Computed values

Within DFT (PBEsol), the strontium magnesium zinc nitride SrMgZnN₂ in I4mm (remark: without LO-TO splitting) is found to have a highest phonon wavenumber at q = 0 (without LO–TO splitting) of 728 cm⁻¹.
Within DFT (PBEsol), B₃N₂P in I-4m2 (biaxial ε∥ = -0.75%, (110) plane) (remark: doubtful) is found to have an average lattice thermal conductivity at 300 K of 212.2 W/m-K, a lattice thermal conductivity perpendicular to the c axis at 300 K of 237.0 W/m-K and an average κL at 300 K (isotopically pure) of 234.3 W/m-K.
MnSr₂O₂F₂ in I4/mmm was studied in BLYP+SOC (remark: not the ground state), where its net magnetic moment μ equals 0.4 μB per atom.
Within r2SCAN+D3(BJ), SnMo₃S₇Te in P3m1 (uniaxial strain ε = +1% along [1-100]) is found to have a mean atomic volume of 20 Å³/atom.
Within DFT (PBEsol), Ba₄SbTe₂I in I4/mmm is found to have a mean atomic volume of 42 Å³/atom.
indium phosphate in I-4 was studied in SevenNet-0+D3(BJ) (machine-learned potential) (remark: without LO-TO splitting), where its highest phonon wavenumber at q = 0 (without LO–TO splitting) equals 975 cm⁻¹.
the tantalum niobium silicide Ta₂NbSi₂ in P4/mbm was studied in DFT (PBEsol), where its formation energy per atom equals -0.6 eV atom⁻¹.
Within TASK, FeCo₄Pd intermetallic in P3m1 is found to have a net magnetic moment μ of 1.8 μB per atom.
B1 indium arsenide (uniaxial strain ε = -4.5% along [110]) was studied in DFT (r2SCAN), where its mean atomic volume equals 23 Å³/atom. Experiment gives unstrained InAs (F-43m) a volume of 27.79 Å³/atom (diffraction).
Within DFT (PBEsol), K2SBr6 in Fm-3m is found to have a computed direct band gap of 1.563 eV.
Within DFT (r2SCAN), PtAu₃ intermetallic in P4/mmm is found to have an elastic constant C13 of 171.8 GPa, an elastic constant C33 of 194.1 GPa, an elastic constant C44 of 42.41 GPa, a Poisson's ratio from the Hill-averaged bulk and shear moduli of 0.433, a longitudinal wave velocity of the polycrystalline aggregate of 3.316 km s⁻¹ and an isotropic aggregate VS of 1.142 km s⁻¹.
GaAl2P3 in P3m1 (+2% uniaxial strain along [0001]) was studied in DFT (PBEsol), where its lattice parameter along the a axis equals 3.846 Å, its length of lattice vector c equals 9.644 Å, its volumetric mass density equals 2.911 g/cm³, its mean nearest-neighbor separation equals 2.368 Å, its smallest first-neighbour distance of gallium equals 2.367 Å and its first-shell Ga bond distance (max.) equals 2.384 Å.
Within OFR2, Nb₂CN in Cmc2₁ is found to have a mean atomic volume of 11 Å³/atom.
Within TPSS, TaNiGa intermetallic in F-43m (biaxial ε∥ = -1%, (001) plane) is found to have an elastic strain energy of 3.302 meV atom⁻¹ and an average in-plane stress (σxx + σyy)/2 (tensile > 0) of -3.271 GPa.
Within DFT (LDA), the barium aluminum gallium oxide BaAlGaO₄ in P1 (remark: doubtful: the cell and its end members may not have kept one structure) is found to have a BaAl₂O₄–BaGa₂O₄ mixing energy (C2 endmembers as reference) of 10.89 meV atom⁻¹.
Within DFT (r2SCAN), HfTaAg intermetallic in P4/nmm is found to have a mean atomic volume of 19 Å³/atom.
Within DFT (r2SCAN), TiSi₃C₄ in Pmm2 (biaxial ε∥ = -0.5%, (001) plane) is found to have a static dielectric constant of 14.
Within DFT (r2SCAN), Mg₂YIr₂ intermetallic in I4/mmm is found to have a volumetric mass density of 8.908 g/cm³, a mean nearest-neighbor separation of 2.675 Å, a lattice parameter along the a axis of 4.059 Å, a length of lattice vector c of 11.81 Å and an average first-shell bond length around the Ir site of 2.465 Å.
Na2TlInI4 in P2/m was studied in r2SCAN+rVV10, where its hole effective mass (harmonic mean over directions) equals 0.682 m₀.
the lithium gallium tin sulfide LiGaSnS₄ in I-4 was studied in DFT (r2SCAN), where its hole effective mass (harmonic mean over directions) equals 0.763 m₀.
TaPd2 in Immm (-0.75% uniaxial strain along [001]) was studied in DFT (r2SCAN), where its mean atomic volume equals 15 Å³/atom. Measurements on unstrained TaPd2 (Immm) find a volume of 15.36 Å³/atom (diffraction).
In₅P₂As₂Sb in Cm (uniaxial strain ε = -0.8% along [100]) was studied in HISS+SOC, where its computed direct band gap equals 0.840 eV, its elastic strain energy equals 0.587 meV atom⁻¹ and its σ_uniaxial (tensile > 0) equals -0.844 GPa.
Pb₂STe in R-3m (pressure: 2 GPa) was studied in DFT (LDA), where its mean atomic volume equals 28 Å³/atom.
NbSrNO₂ in I4cm (uniaxial strain ε = +1% along [110]) was studied in hybrid DFT (HSE06), where its lattice parameter along the a axis equals 5.587 Å, its length of lattice vector c equals 8.589 Å, its volumetric mass density equals 5.612 g/cm³, its mean nearest-neighbor separation equals 2.040 Å, its smallest first-neighbour distance of niobium equals 1.804 Å and its first-shell Nb bond distance (max.) equals 2.035 Å.